DFT results

Q: What does MEAM (force field) give for FePd in I41/amd (+1% biaxial strain in the (001) plane)?
A: The volume per atom is 13.6 Å^3/atom.

Task: estimate the PET-OMat-S (machine-learned potential) result for B3AlN4 in Cm, no. 8.
Answer: volume per atom 7.5 Å^3/atom

Q: What does PBEsol+D3(BJ) give for In5P4Sb in Cm, no. 8 (under uniaxial strain of +3% in the [100] direction)?
A: The volume per atom is 27.0 Å^3/atom.

Task: estimate the vdW-DF3-opt2 result for ZrAuCl6 in P-1, no. 2 (under biaxial strain of -1% in the (010) plane).
Answer: volume per atom 24.5 Å^3/atom

Task: estimate the r²SCAN result for MgCdZn3Se5 in R3m, no. 160.
Answer: volume per atom 24.6 Å^3/atom

Task: estimate the BEEF-vdW result for TiMo2SiC4 in P3m1, no. 156.
Answer: volume per atom 12.5 Å^3/atom

Task: estimate the r²SCAN result for Sn3Ge3Se4Te2 in Cm, no. 8.
Answer: volume per atom 27.7 Å^3/atom

Task: estimate the PBEsol result for BaMg2Sb2 in I4/mmm.
Answer: volume per atom 29.8 Å^3/atom
Experimentally, BaMg2Sb2 (P-3m1) has a volume of 31.92 Å³/atom (diffraction).

Task: estimate the r²SCAN result for MoP in P-6m2.
Answer: volume per atom 14.4 Å^3/atom
Experimentally, it has a volume of 14.35 Å³/atom (diffraction).

Q: What does PBEsol give for Ga7N2P2As3 in R3m, no. 160?
A: The volume per atom is 18.6 Å^3/atom.

Task: estimate the PET-OMAD-S (machine-learned potential) result for ScAgHfS4 in Imma.
Answer: volume per atom 21.1 Å^3/atom

Q: What does SevenNet-0 (machine-learned potential) give for InGa3P2As2 in Amm2, no. 38?
A: The volume per atom is 23.5 Å^3/atom.

Q: What does r²SCAN give for AlB2-type ZrB2 in P6/mmm?
A: The volume per atom is 10.3 Å^3/atom.
Experiment gives ZrB2 (P6/mmm) a volume of 10.18 Å³/atom (diffraction).

Q: What does PET-OMAD-S (machine-learned potential) give for V2Pt3Zn in P4/mmm?
A: The volume per atom is 13.8 Å^3/atom.

Q: What does PET-OMat-S (machine-learned potential) give for TaMo2 in P4/mmm?
A: The volume per atom is 16.5 Å^3/atom.

Task: estimate the MACE-MPA-0 (machine-learned potential) result for Zn2SnSe4 in I-4.
Answer: volume per atom 26.8 Å^3/atom